Simulation summary

L12 Cu3Al (space group Pm-3m), (221) surface by r2SCAN -> work function 4.64 eV
Cu<sub>3</sub>K<sub>3</sub>P<sub>2</sub> (space group #166) by r2SCAN -> volume 23.1 Å³/atom; vs observed: volume = 23.53 Å³/atom (diffraction)
Te<sub>15</sub>SeO<sub>48</sub> (space group #148) by r²SCANh -> net moment 0.00 μB/atom
(C<sub>2</sub>H<sub>6</sub>)(S<sub>12</sub>) (space group #166), phosphorus substituting for sulfur by the study of a defect (r²SCAN+rVV10, against HSE06's band edges) -> defect's formation energy in mid-gap, under the growth that favours it 1.60 eV
Fe9Ga (space group P4/m) by r2SCAN -> energy of formation -0.04 eV/atom
MgPd6O8 (space group Fm-3m) by r2SCAN -> density 6.27 g/cm³, energy above competing phases 51 meV/atom, cohesive energy 4.12 eV/atom, states at Fermi level 0.90 per eV per atom
CuSrSF (space group #129) by r2SCAN -> volume 16.7 Å³/atom; vs observed: volume = 16.94 Å³/atom (diffraction)
KHfO3 (space group Pm-3m) by r2SCAN -> volume 14.3 Å³/atom
AcCoSi (space group P213), (111) surface, no spin by r2SCAN -> surface energy 1.33 J/m2
ScZr19Sb12N3Br (space group P312) by r2SCAN -> net moment 0.00 μB/atom
pyrochlore Ru<sub>2</sub>Ca<sub>2</sub>O<sub>7</sub> by r²SCAN+rVV10 -> energy of formation -2.02 eV/atom
Sn2GeS3 (space group Pnma) by r²SCAN+rVV10 -> density 4.79 g/cm³, energy above competing phases 13 meV/atom, cohesive energy 3.78 eV/atom
Cu2ZnSiSe4 (space group I-4) by PBEsol -> bulk modulus 74 GPa
Nb<sub>14</sub>InLi<sub>13</sub>O<sub>28</sub> (space group #147) by r2SCAN -> bulk modulus 158 GPa
Cu<sub>4</sub>TeSe (space group #156) by r2SCAN -> volume 18.2 Å³/atom
Hg<sub>2</sub>CuPd<sub>2</sub> (space group #139) by r2SCAN -> energy of formation -0.11 eV/atom